Pb3Ta2Nb2O13 (Cm) by HSE06 with spin-orbit coupling -> minimum direct gap minus fundamental gap from HSE06 with spin-orbit coupling 0.01 eV, spin–orbit lowering of the HSE06 gap E_g 0.19 eV
Nb3Sb4Te3 (321) surface (Im-3m) by r²SCAN -> work function φ 4.49 eV
hole polaron in corundum In2O3 strained by 0% and −3% by HSE with exact exchange tuned to Koopmans' condition for each design -> polaron stabilization energy 0.400 eV, migration energy E_m 0.153 eV, optical trap depth 1.57 eV, residual energy after hole removal 0.000 eV
BaB2O4 (I422) by r²SCAN -> mean atomic volume 16.2 Å^3/atom [experiment: BaB2O4 (R3c): volume 13.88 Å³/atom (223 K, diffraction)]
HfNF (Pmmn) by r²SCAN -> density 8.80 g/cc, energy above the convex hull of competing phases 77 meV/atom, E_coh per atom 6.78 eV/atom
rhombohedral GeTe by r²SCAN+D4 -> formation energy per atom -0.04 eV/atom [experiment: formation enthalpy -32.64 kJ/mol (298 K)]
Ge-doped GaSb (10^19 cm⁻³) grown at 700 °C with an anion share of 0 by VASP (PBEsol with hybrid band edges) (remark: in holes, at the solubility limit) -> log10 doping limit (cm⁻³) 20.32
CsTa3Se6 (P-31m) by PBE -> density 6.36 g/cc, energy above the convex hull of competing phases 83 meV/atom, E_coh per atom 4.99 eV/atom, N(E_F) 0.60 per eV per atom
SnTaS2 (P6_3/mmc) by r²SCAN -> formation energy per atom -0.94 eV/atom
LaCuC (C2/m) by r²SCAN -> magnetic moment per atom 0.00 μB per atom
Ta2NbBi (I4/mmm) by r²SCAN+rVV10 -> density 12.68 g/cc, energy above the convex hull of competing phases 17 meV/atom, E_coh per atom 6.51 eV/atom, N(E_F) 0.82 per eV per atom
Gd2CBr (R-3m) by r²SCAN -> density 7.79 g/cc, energy above the convex hull of competing phases 9 meV/atom, E_coh per atom 5.36 eV/atom, N(E_F) 0.23 per eV per atom
Nd3Ag4Si4 (Immm) by r²SCAN -> formation energy per atom -0.54 eV/atom
Na3VO4 (Pnma) by HSE06 -> theoretical bandgap 5.31 eV
BaGaO(BO3) (C2/c) by r²SCAN -> density 4.26 g/cc, energy above the convex hull of competing phases -1 meV/atom, E_coh per atom 5.88 eV/atom
CaLaPd6 (P4/mmm) by r²SCAN -> formation energy per atom -0.67 eV/atom